DFT results

Within HSE06@PBE, Zn<sub>2</sub>SSe(11-20) surface (space group P3m1) (3.8 Å thin film) is found to have a calculated smallest direct gap of 3.951 eV.
Bi<sub>2</sub>Sb<sub>2</sub>SeTe<sub>5</sub> (space group Pm) was studied in HSE06@PBE, where its calculated smallest direct gap equals 0.632 eV.
Within PBE, HgGeSe<sub>2</sub>(100) surface (space group Pmn2<sub>1</sub>) (3.9 Å thin film) is found to have a calculated smallest direct gap of 0.593 eV.
Within HSEsol, the (001) surface of rutile SnO2 (space group P42/mnm) (6.5 Å film) is found to have a calculated smallest direct gap of 2.225 eV. Experiment gives bulk SnO2 (P42/mnm) a band gap of 3.6 eV (bulk).
A (0001)-oriented surface of quartz (SiO<sub>2</sub>) (space group P3<sub>2</sub>21) (9.1 Å thin film) was studied in PBE+D3(BJ), where its calculated smallest direct gap equals 3.807 eV. When bulk SiO2 (P42/mnm) is measured, the optical gap is 8.75 eV (single crystal, 290 K, optical absorption threshold).
The (100) surface of β-Ga2O3 (space group C2/m) (6.0 Å film) was studied in PBE0@PBE, where its calculated smallest direct gap equals 4.724 eV. When bulk Ga2O3 (β, C2/m) is measured, the smallest direct gap is 4.9 eV (ARPES).
Within PBE, Si<sub>3</sub>GeSn<sub>2</sub>(100) surface (space group Imm2) (hydrogen-terminated film, 6.2 Å thick) is found to have a calculated smallest direct gap of 1.085 eV.
4H-SiC(10-10) surface (hydrogen-terminated film, 10.7 Å thick) was studied in BLYP, where its calculated smallest direct gap equals 2.869 eV. In the lab, bulk SiC (3C, F-43m) shows a smallest direct gap of 6.0 eV (298 K).
KLaTi<sub>2</sub>O<sub>6</sub> (space group I-42m) was studied in AM05, where its calculated smallest direct gap equals 1.926 eV.
Within PBEsol+D3(BJ), MgZn<sub>3</sub>O<sub>4</sub>(11-20) surface (space group P3m1) (8.1 Å thin film) is found to have a calculated smallest direct gap of 1.644 eV. When Mg0.25Zn0.75O (alloy, wurtzite, P63mc) is measured, the band gap is 3.8 eV (film, 300 K, optical absorption).
Within PBE0@PBE, the (100) surface of Ga3As2P (space group I-4m2) (4.0 Å film) is found to have a calculated smallest direct gap of 3.077 eV.
Within HSEsol, a 2D sheet of SnSb<sub>2</sub>Te<sub>4</sub> (space group R-3m) (1-layer) is found to have a calculated smallest direct gap of 0.986 eV.